First-principles data

GGA-PBEsol run on Li2AuGe (space group F-43m, no. 216), uniaxially strained by +1.6% along [001] finished: volume = 14.5 Å³ per atom [experiment: unstrained Li2AuGe (F-43m): volume = 14.68 Å³/atom (diffraction)]
GGA-PBEsol run on BFO (BiFeO3) (space group R3m, no. 160) finished: volume = 12.4 Å³ per atom [experiment: BiFeO3 (R3c): volume = 12.48 Å³/atom (diffraction)]
GGA-PBE run on LiGdOS (space group P4/nmm, no. 129), (001) plane strained biaxially by +0.5% finished: volume = 16.3 Å³ per atom
MACE-MPA-0 (machine-learned potential) run on Ti2CoNiSi2 (space group Amm2) finished: lowest optical phonon at the zone centre (negative if imaginary) = 107.8 cm⁻¹
GGA-PBE run on Zr9Mo4Ni (space group P63/mmc) finished: net moment = 0.00 μB per atom
CHGNet 0.3.0+D3(BJ) (machine-learned potential) run on Ba3Cd2As4 (space group C2/m, no. 12), (100) plane strained biaxially by -1% finished: volume = 28.9 Å³ per atom [experiment: unstrained Ba3Cd2As4 (C2/m): volume = 29.56 Å³/atom (296 K, diffraction)]
GGA-PBEsol run on Ru2CoIrSi8 (space group R3m, no. 160), under an applied pressure of 6 GPa finished: volume = 13.9 Å³ per atom
PBE+D3(BJ) run on Ga4GeS8 (space group C2/m) finished: mean electron mass = 0.15 electron masses
rSCAN run on V2Ti2CN3 (space group Pmm2, no. 25) (remark: doubtful: it includes the strain energy of another functional's geometry) finished: energy of formation = -1.42 eV per atom
GGA-PBEsol run on SnGe3Si2Sb8 (space group Pm, no. 6) finished: energy of formation = 0.25 eV per atom
PET-OMat-S (machine-learned potential) run on NbRu (space group P4/mmm, no. 123) (remark: without LO-TO splitting) finished: top optical phonon = 148 cm⁻¹
GFN1-xTB (tight binding) run on GaB3N2P2 (space group P-6m2) (remark: doubtful: the gap is so narrow that the bands may be inverted) finished: mean electron mass = 1.22 electron masses
MACE-MPA-0 (machine-learned potential) run on LuScO3 (space group R3m) finished: bulk modulus = 153 GPa
GGA-PBEsol run on V2WTiO8 (space group Pm, no. 6) finished: mean distance from the V site to its 6 nearest neighbours = 1.951 Å
GGA-PBE run on Au2In (space group P63/mmc, no. 194), under an applied pressure of 10 GPa finished: volume = 18.2 Å³ per atom
MACE-MPA-0 (machine-learned potential) run on Sc3YAlN5 (space group R3m) finished: volume = 11.5 Å³ per atom
r²SCAN run on CaF2 (space group Fm-3m), +2% biaxial strain in the (001) plane finished: lowest optical phonon at the zone centre (negative if imaginary) = 251.1 cm⁻¹
GGA-PBE run on HfNi5 (space group F-43m), -1.5% uniaxial strain along [110] finished: density of states within about 0.2 eV of the Fermi level = 1.126 states/eV per atom, energy relative to the unstrained cell = 2.261 meV/atom, uniaxial stress, positive in tension = -3.718 GPa
GGA-PBEsol run on LaLuSc2O6 (space group P-3m1, no. 164) finished: energy of formation = -3.55 eV per atom
GGA-PBEsol run on CsLuS2 (space group R-3m, no. 166) finished: lowest optical phonon at the zone centre (negative if imaginary) = 57.08 cm⁻¹, mean electronic relative permittivity = 5.418, long-wavelength refractive index (mean over directions) = 2.328, birefringence (extraordinary less ordinary index) = -0.152
GGA-PBEsol run on Ga4Al4P7Sb (space group Pm, no. 6) finished: mean distance from the P site to its 4 nearest neighbours = 2.379 Å
MACE-MPA-0+D3(BJ) (machine-learned potential) run on A-type Y2O3 (space group P-3m1) finished: energy of formation = -3.74 eV per atom [experiment: Y2O3 (Ia-3): formation enthalpy = -1906 kJ/mol (298 K)]
SevenNet-0+D3(BJ) (machine-learned potential) run on SrTaSbO6 (space group F-43m, no. 216) finished: energy of formation = -2.45 eV per atom
GGA-PBEsol run on PZO (PbZrO3) (space group P4mm, no. 99), lattice fixed to that of PbTiO3 (remark: without LO-TO splitting) finished: top optical phonon = 728 cm⁻¹
PET-OMat-S (machine-learned potential) run on ScZn2 (space group I41/amd, no. 141) finished: energy of formation = -0.25 eV per atom
mBJ run on Pb2HfTiO6 (space group P4/mmm), at 3 GPa finished: theoretical band gap = 2.29 eV
r²SCAN+D3(BJ) run on In2BAsSb2 (space group P3m1, no. 156) finished: volume = 26.6 Å³ per atom
GGA-PBEsol run on Ba2ZnSb2 (space group Ibam, no. 72), (001) plane strained biaxially by -0.5% finished: lattice constant a = 7.098 Å, lattice constant b = 13.98 Å, lattice constant c = 6.925 Å, density = 5.642 g/cm³, mean distance to the nearest neighbour = 2.977 Å, shortest distance from Zn to its first shell of neighbours = 2.752 Å [experiment: Ba2ZnSb2 (Ibam): a = 7.192, b = 14.133, c = 6.96 Å (200 K, diffraction, on the paper's own axes)]
GGA-PBEsol run on Ti2SiGe (space group P21/m, no. 11), (001) plane strained biaxially by +1% finished: theoretical band gap = 0.00 eV
SevenNet-0 (machine-learned potential) run on W3VSi5 (space group Imm2, no. 44) finished: energy of formation = -0.39 eV per atom
r²SCAN+rVV10 run on barium magnesium niobate (Ba3MgNb2O9) (space group P-3m1, no. 164), uniaxially strained by -1.2% along [0001] finished: theoretical band gap = 3.21 eV
GGA-PBEsol run on Co3Ni2Si10 (space group Immm), +3% biaxial strain in the (001) plane finished: longest distance from Co to its first shell of neighbours = 2.343 Å, strain normal to the (001) plane = -2.596 %